Simulation summary

ZnY2BaO5 (Pnma, No. 62) by DFT-PBEsol → formation energy from the elements -2.97 eV atom⁻¹
PrFe4P12 (Im-3) by HSE06+D3 (remark: 4f moments left out) → m_spin(Fe) 0.09 μ_B
Ca3Fe2Si3O12 (Ia-3d) by PBE+D3 → formation energy from the elements -2.63 eV atom⁻¹; vs experiment: formation enthalpy -5778.1 kJ/mol (andradite, 298.15 K)
lithium gallate (Pna2_1, No. 33), r2SCAN-optimized structure by r²SCANh → calculated energy band gap 4.85 eV; vs experiment: band gap 5.2 eV
CsErZnTe3 (Cmcm) by HSE06+D3 → formation energy from the elements -1.27 eV atom⁻¹
brucite magnesium hydroxide (P-3m1, No. 164) by DFT-PBEsol (remark: the highest of several in any direction) → LO phonon frequency at Γ 3701 cm^-1
hexagonal yttrium manganite (P6_3cm, No. 185) by DFT-r2SCAN → calculated smallest direct gap 0.96 eV; vs experiment: optical gap 1.35 eV (powder, absorption edge)
CoF2 (P42/mnm) by revTPSS → calculated energy band gap 1.50 eV